First-principles data

r²SCAN+rVV10 gives C29H4 (P-3m1) an atomic volume of 8.1 Å^3/atom.

HSE06 gives Y3Li3Se2O12 (Ia-3d) an atomic volume of 10.7 Å^3/atom.

r2SCAN predicts that NiLu2SrO5 (Pnma) has an atomic volume of 12.6 Å^3/atom.

r²SCAN+rVV10 predicts that 4H-gallium monoselenide has an atomic volume of 24.6 Å^3/atom. In experiments on it, the volume is 24.41 Å³/atom (diffraction).